DFT results

orthorhombic Li2 Mn1 O6 Si2 in Fdd2 by r2SCAN+U → volume 11.5 Å3/atom
rhombohedral As2 Ba1 O8 Sr2 in R$\bar{3}$m by HSE06 → calculated minimum direct energy gap 6.14 eV, calculated band gap with SOC 6.10 eV
orthorhombic Ba3 S1 Sn1 in Pnma by r2SCAN+rVV10 → compression modulus 30 GPa
rhombohedral Cu2 Nd14 P6 S7 in R$\bar{3}$m by r2SCAN, from the optical spectrum → Drude plasma frequency 3.41 eV
cubic Ca1 Sn1 Sr1 in F$\bar{4}$3m by r2SCAN → modulus of elasticity in shear 19 GPa, elastic modulus 47 GPa
orthorhombic Al1 As1 Be4 K1 P3 in Imm2, (0 0 1) surface by r2SCAN+rVV10 → E$_{surf}$ 0.50 J/m^2
hexagonal Al1 Ga2 Ni3 in P$\bar{6}$m2 by r2SCAN → mass per unit volume 6.86 g/cm3, decomposition energy ΔE$_d$ (compound minus competing phases) 54 meV per atom, cohesive energy 4.30 eV/atom, total DOS at the Fermi energy 0.36 per eV per atom
orthorhombic Ga2 In1 O6 Sn1 in Pnnm by r2SCAN → volume 11.9 Å3/atom
BiSb in Pmma by G0W0 from r2SCAN → G0W0 electron lifetime at 2 eV 13.9 fs, inelastic mean free path (IMFP) of 2 eV electrons from G₀W₀ 18.2 nm, inelastic mean free path (IMFP) of 5 eV electrons from G₀W₀ 2.1 nm, G0W0 hole lifetime at 2 eV 14.5 fs, hole IMFP at 2 eV (G0W0) 13.9 nm
tetragonal Ga1 N4 Nb1 Zn2 in I$\bar{4}$2m, temperature: 300 by Boltzmann equation in PET-MAD, on a structure that the potential relaxed and DFT didn't → mean phonon thermal conductivity κ$_{ph}$ at 300 K from the Peierls-Boltzmann equation with a learned interatomic potential 61.72 W/(m K), lattice thermal conductivity (LTC) along the highest-LTC direction, MLFF-based BTE, 300 K 65.13 W/(m K), lattice thermal conductivity along the least conductive direction at 300 K (BTE, machine-learned potential) 54.90 W/(m K), MLIP-based Boltzmann-transport lattice thermal conductivity anisotropy (highest/lowest direction) at 300 K 1.19, mean phonon thermal conductivity κ$_{ph}$ at 300 K for isotopically pure material (Boltzmann transport, machine-learned force field) 67.77 W/(m K), mean ratio of phonon linewidth to phonon frequency at 300 K from the Boltzmann equation with MLIP force constants 0.55 %
stannite Cu$_2$ZnSiTe$_4$ in I$\bar{4}$2m by HSE06 → calculated minimum direct energy gap 1.17 eV, mass per unit volume 5.64 g/cm3, decomposition energy ΔE$_d$ (compound minus competing phases) -7 meV per atom; vs experiment: band gap = 1.47 eV (tetragonal), density = 5.77 g/cm³ (stannite, 300 K, X-ray)
rhombohedral B2 Ir1 O6 Sc1 in R$\bar{3}$ by r2SCAN → fraction of the positive contribution to thermal expansion canceled by modes with negative Grüneisen parameters at 300 K (r2SCAN) 3 %, r2SCAN full-QHA average linear CTE at 300 K 3.9 ppm/°C
orthorhombic Bi1 Se4 Y2 in Imma by r2SCAN → modulus of elasticity in shear 21 GPa, elastic modulus 55 GPa
rutile SnO$_2$ by r2SCAN, from the elastic constants → polycrystalline P-wave velocity V$_P$ 7.01 km/s, transverse elastic wave velocity v$_t$ of the polycrystalline material 3.78 km/s, Debye temperature (T$_D$) derived from the elastic tensor 534 K; vs experiment: longitudinal speed of sound = 6.91 km/s (rutile, polycrystal), transverse speed of sound = 3.4 km/s (cassiterite), Debye temperature = 563 K (rutile)
rhombohedral Al4 Ni1 Zn1 in R$\bar{3}$m, (10$\bar{1}$4) surface, without spin polarization by PBEsol → work function Φ 4.25 eV
trigonal Al4 Co2 O9 in P$\bar{3}$c1, temperature: 300, mass of: Co, mass: 69.7 by Boltzmann equation in r2SCAN, with Co's mass set to 69.7 → relative coherence contribution to the lattice thermal conductivity at 300 K (BTE, r2SCAN, one element's mass changed) 2.00 %, 4-phonon to total scattering rate ratio τ$_{4ph}$⁻¹/τ$_{tot}$⁻¹ for heat-carrying modes with one element's mass rescaled (phonon BTE, r2SCAN, 300 K) 2.0 %, phonon mean free path at 50% cumulative lattice thermal conductivity at 300 K (BTE, r2SCAN, one element's mass changed) 103.5 nm, a-axis lattice thermal conductivity κ$_{lat}$ at 300 K with mass substitution on one element (r2SCAN, phonon BTE) 32.16 W/(m K), κ$_L$ along b at 300 K (r2SCAN, phonon BTE, modified mass for one element) 32.16 W/(m K), lattice thermal conductivity along the c axis at 300 K (BTE, r2SCAN, one element's mass modified) 31.92 W/(m K)
triclinic Be4 O7 Se1 in P1 by r2SCAN → mass per unit volume 3.01 g/cm3, decomposition energy ΔE$_d$ (compound minus competing phases) 90 meV per atom, cohesive energy 5.25 eV/atom
rhombohedral Ir1 La2 Te1 in R$\bar{3}$m by r2SCAN → net magnetic moment μ 0.00 μ_B/atom
monoclinic Al1 P2 Rb1 Si7 in P2$_1$/m, temperature: 300 by Boltzmann equation in r2SCAN → isotropic average of the lattice thermal conductivity tensor at 300 K (Boltzmann transport, r2SCAN meta-GGA) 11.51 W/(m K), smallest principal value of the lattice thermal conductivity tensor at 300 K calculated with the r²SCAN functional 2.82 W/(m K), κ$_L$,max/κ$_L$,min (r2SCAN, 300 K) 6.1, mean relative phonon linewidth at 300 K (r2SCAN) 0.6 %, r2SCAN BTE coherent share of κ$_{lat}$ at 300 K 2.33 %
trigonal C2 Si1 Ti1 in P3m1, (11$\bar{2}$0) surface by r2SCAN → work function Φ 4.70 eV
tetragonal Bi1 O2 Tl1 in P4mm by rev-vdW-DF2 → mass per unit volume 9.18 g/cm3, decomposition energy ΔE$_d$ (compound minus competing phases) 52 meV per atom
tetragonal Be1 Cu2 S4 Sn1 in I$\bar{4}$2m by HSE06 → lattice contribution to the a-axis thermal conductivity at 300 K (HSE06 + BTE) 7.20 W/(m K), HSE06 phonon thermal conductivity in the b direction at 300 K from Boltzmann transport theory 7.20 W/(m K), lattice part of the thermal conductivity parallel to c at 300 K (Boltzmann transport theory, HSE06 hybrid DFT) 6.75 W/(m K), MFP below which phonons contribute 50% of κ$_{lat}$ at 300 K (HSE06, BTE) 129.5 nm, average isotopically pure lattice thermal conductivity at 300 K (BTE, HSE06) 7.14 W/(m K), fractional four-phonon scattering rate Γ$_4$/Γ$_{tot}$ of heat-carrying phonons at 300 K from the HSE06 Boltzmann transport equation (BTE) 13.0 %
monoclinic Hg1 Te3 Zn2 in Cc by a photodiode's simulation (drift-diffusion, with HSE06's gap and AMSET on r2SCAN's bands) → photodiode 3 dB bandwidth 17.64 GHz, bandwidth × quantum efficiency 17.64 GHz, saturation current density J$_{sat}$ 1607.4 A/cm², quantum efficiency η at λ = 670 nm 100 %
bixbyite Al$_2$O$_3$ by HSE06 → volume 8.7 Å3/atom; vs experiment: Al2O3 (R-3c): volume = 8.48 Å³/atom (diffraction)